First-principles data

Q: What does AM05 give for MnCoTe2 (space group Pmma, orthorhombic) ((001)-plane biaxial strain: -3%, cell clamped out of plane)?
A: The electronic density of states near the Fermi level (within about 0.2 eV) is 0.837 states/eV per atom, the near-EF spin polarization is -6.79 % and the highest spin moment of any atom is 2.201 Bohr magnetons.

Task: estimate the PET-MAD-S 1.6 (machine-learned potential) result for La2Zr2O7 (space group Fd-3m) (-2% uniaxial strain along [110]).
Answer: atomic volume 14 Å³ per atom
In experiments on unstrained La2Zr2O7 (Fd-3m), the volume is 14.26 Å³/atom (diffraction).

Q: What does optB88-vdW give for TaTiC2 (space group P6_3mc, hexagonal) (P = 5 GPa)?
A: The electronic density of states near the Fermi level (within about 0.2 eV) is 0.530 states/eV per atom.

Task: estimate the PBE+U result for KLiMn3O6 (space group C2, monoclinic) (P = 12 GPa).
Answer: highest spin moment of any atom 3.753 Bohr magnetons